DFT results

DFT-PBEsol gives AuCu3-type ScGa3 (using the ScAl3 cell parameters) an electronic DOS in a window of about ±0.2 eV centered on the Fermi energy of 0.414 states/eV per atom and an average Fermi velocity of 6.916 10⁵ m/s.
DFT-PBE gives Hf2NbC2N [P3m1] an electronic DOS in a window of about ±0.2 eV centered on the Fermi energy of 0.264 states/eV per atom.
DFT-r2SCAN gives ZrHfC [R3m] an electronic DOS in a window of about ±0.2 eV centered on the Fermi energy of 0.545 states/eV per atom and an average Fermi velocity of 3.845 10⁵ m/s.
DFT-PBEsol predicts that A15 Ta3Sb has an electronic DOS in a window of about ±0.2 eV centered on the Fermi energy of 0.345 states/eV per atom.
DFT-PBEsol predicts that TiMoC [R3m] (on the lattice of TiTaC) has an electronic DOS in a window of about ±0.2 eV centered on the Fermi energy of 0.711 states/eV per atom, an average Fermi velocity of 2.567 10⁵ m/s, an orientationally averaged unscreened plasma frequency of 3.245 eV, an ωp (basal plane) of 3.146 eV, an ωp ∥ c of 3.436 eV and a mean ρ0 × λ over crystal directions of 13.98 10⁻¹⁶ Ω m².
DFT-PBEsol gives ScS [Fm-3m] (using the YS cell parameters) an electronic DOS in a window of about ±0.2 eV centered on the Fermi energy of 0.661 states/eV per atom, an average Fermi velocity of 6.104 10⁵ m/s, an orientationally averaged unscreened plasma frequency of 5.784 eV and a mean ρ0 × λ over crystal directions of 9.498 10⁻¹⁶ Ω m².
DFT-PBEsol predicts that ScNi [Pm-3m] has an electronic DOS in a window of about ±0.2 eV centered on the Fermi energy of 0.642 states/eV per atom and an average Fermi velocity of 6.184 10⁵ m/s.
DFT-PBE gives AlPN2 [P-4m2] (using the AlBN2 cell parameters) an electronic DOS in a window of about ±0.2 eV centered on the Fermi energy of 0.326 states/eV per atom.
DFT-r2SCAN gives NbMoCo6 [P-6m2] an electronic DOS in a window of about ±0.2 eV centered on the Fermi energy of 0.906 states/eV per atom, a Hill shear modulus of 140.7 GPa, a Young's modulus E in the Hill approximation of 360.9 GPa, an elastic stiffness coefficient c11 of 471.7 GPa, an elastic stiffness coefficient c12 of 188.0 GPa and an elastic stiffness coefficient c13 of 162.0 GPa.
PW91 predicts that CaGe [Cmcm] has an electronic DOS in a window of about ±0.2 eV centered on the Fermi energy of 0.424 states/eV per atom.
DFT-r2SCAN predicts that ordered W0.5Mo0.5N [P-6m2] has an electronic DOS in a window of about ±0.2 eV centered on the Fermi energy of 0.514 states/eV per atom, an average Fermi velocity of 6.353 10⁵ m/s, an orientationally averaged unscreened plasma frequency of 7.684 eV, an ωp (basal plane) of 7.324 eV, an ωp ∥ c of 8.358 eV and a mean ρ0 × λ over crystal directions of 5.622 10⁻¹⁶ Ω m².
DFT-PBE gives TiTaSi2 [P4/mmm] an electronic DOS in a window of about ±0.2 eV centered on the Fermi energy of 0.623 states/eV per atom.
AM05 predicts that LiAg2Ge [Fm-3m] has an electronic DOS in a window of about ±0.2 eV centered on the Fermi energy of 0.241 states/eV per atom and an average Fermi velocity of 10.46 10⁵ m/s.
r2SCAN+SOC predicts that IrAl3 [P63/mmc] (under biaxial strain of -1.5% in the (0001) plane) has an electronic DOS in a window of about ±0.2 eV centered on the Fermi energy of 0.205 states/eV per atom, a ΔE vs. the undeformed cell of 9.968 meV per atom and a mean in-plane normal stress in the tension-positive convention of -7.236 GPa.
DFT-PBEsol predicts that Ti3AlC [Pm-3m] has an electronic DOS in a window of about ±0.2 eV centered on the Fermi energy of 0.575 states/eV per atom, a Hill shear modulus of 108.5 GPa, a Young's modulus E in the Hill approximation of 266.4 GPa, an elastic stiffness coefficient c11 of 346.9 GPa, an elastic stiffness coefficient c12 of 70.61 GPa and an elastic stiffness coefficient c44 of 92.33 GPa. As measured, it has a shear modulus of 83.4 GPa (powder) and a Young's modulus of 208.9 GPa (powder).
optB88-vdW gives hexagonal PtSn (at 6 GPa) an electronic DOS in a window of about ±0.2 eV centered on the Fermi energy of 0.380 states/eV per atom and an average Fermi velocity of 9.396 10⁵ m/s.
DFT-PBEsol predicts that hcp Ag [P63/mmc] (uniaxial [1-100] strain of +3%) has an electronic DOS in a window of about ±0.2 eV centered on the Fermi energy of 0.287 states/eV per atom, an average Fermi velocity of 12.92 10⁵ m/s, an orientationally averaged unscreened plasma frequency of 8.986 eV, a mean ρ0 × λ over crystal directions of 8.376 10⁻¹⁶ Ω m² and a longitudinal stress in uniaxial tension (+) or compression (−) of 2.729 GPa. Experiment gives unstrained Ag (Fm-3m) a plasma energy of 9.2 eV (Drude plasma energy).
DFT (LDA) gives CuNiAl2 [Fm-3m] an electronic DOS in a window of about ±0.2 eV centered on the Fermi energy of 0.219 states/eV per atom, an average Fermi velocity of 10.54 10⁵ m/s, a Hill shear modulus of 70.28 GPa, a Young's modulus E in the Hill approximation of 184.9 GPa, an elastic stiffness coefficient c11 of 207.4 GPa and an elastic stiffness coefficient c12 of 146.9 GPa.
DFT-r2SCAN predicts that La3ScN [Pm-3m] has an electronic DOS in a window of about ±0.2 eV centered on the Fermi energy of 1.029 states/eV per atom.
DFT-PBEsol predicts that WTaC2 [Pmm2] has an electronic DOS in a window of about ±0.2 eV centered on the Fermi energy of 0.606 states/eV per atom, an average Fermi velocity of 3.697 10⁵ m/s, an orientationally averaged unscreened plasma frequency of 5.095 eV and a mean ρ0 × λ over crystal directions of 8.285 10⁻¹⁶ Ω m².
revPBE gives TiAgAl2 [P4/mmm] an electronic DOS in a window of about ±0.2 eV centered on the Fermi energy of 0.484 states/eV per atom and an average Fermi velocity of 4.570 10⁵ m/s.
DFT-r2SCAN predicts that WNbC2 [Pmm2] has an electronic DOS in a window of about ±0.2 eV centered on the Fermi energy of 0.596 states/eV per atom, an average Fermi velocity of 3.693 10⁵ m/s, an orientationally averaged unscreened plasma frequency of 4.984 eV and a mean ρ0 × λ over crystal directions of 8.875 10⁻¹⁶ Ω m².
DFT-PBE gives NaTl-type LiCd an electronic DOS in a window of about ±0.2 eV centered on the Fermi energy of 0.333 states/eV per atom and an average Fermi velocity of 10.26 10⁵ m/s.
PBE+D3(BJ) predicts that BaZn [Pm-3m] has an electronic DOS in a window of about ±0.2 eV centered on the Fermi energy of 0.741 states/eV per atom and an average Fermi velocity of 6.243 10⁵ m/s.
DFT-PBE gives rock-salt LaS [Fm-3m] an electronic DOS in a window of about ±0.2 eV centered on the Fermi energy of 0.588 states/eV per atom, an average Fermi velocity of 6.772 10⁵ m/s, an orientationally averaged unscreened plasma frequency of 5.681 eV and a mean ρ0 × λ over crystal directions of 11.22 10⁻¹⁶ Ω m².
DFT-r2SCAN predicts that ZrTaC2 [P4/mmm] has an electronic DOS in a window of about ±0.2 eV centered on the Fermi energy of 0.269 states/eV per atom, an average Fermi velocity of 8.054 10⁵ m/s, an orientationally averaged unscreened plasma frequency of 6.487 eV, an ωp (basal plane) of 6.351 eV, an ωp ∥ c of 6.749 eV and a mean ρ0 × λ over crystal directions of 10.01 10⁻¹⁶ Ω m².
vdW-DF-cx predicts that Al2TaRu3 [P4/mmm] has an electronic DOS in a window of about ±0.2 eV centered on the Fermi energy of 0.354 states/eV per atom.
DFT-PBEsol predicts that NbTiN2 [P4/nmm] has an electronic DOS in a window of about ±0.2 eV centered on the Fermi energy of 0.434 states/eV per atom, a Hill shear modulus of 177.1 GPa, a Young's modulus E in the Hill approximation of 447.9 GPa, an elastic stiffness coefficient c11 of 553.4 GPa, an elastic stiffness coefficient c12 of 263.9 GPa and an elastic stiffness coefficient c13 of 136.3 GPa.
revPBE predicts that TaTiMo2 [Cmm2] has an electronic DOS in a window of about ±0.2 eV centered on the Fermi energy of 1.091 states/eV per atom and an average Fermi velocity of 3.770 10⁵ m/s.
PW91 gives ZrW3N4 [Pm-3m] (remark: doubtful) an electronic DOS in a window of about ±0.2 eV centered on the Fermi energy of 0.587 states/eV per atom.
PBE+D3(BJ) gives CaCuO2 [P4/mmm] (-1% biaxial strain in the (100) plane) an electronic DOS in a window of about ±0.2 eV centered on the Fermi energy of 0.180 states/eV per atom, an average Fermi velocity of 6.559 10⁵ m/s and a ΔE vs. the undeformed cell of 2.210 meV per atom.
r2SCAN+SOC predicts that Ba2N [R-3m] has an electronic DOS in a window of about ±0.2 eV centered on the Fermi energy of 0.514 states/eV per atom and an average Fermi velocity of 3.159 10⁵ m/s.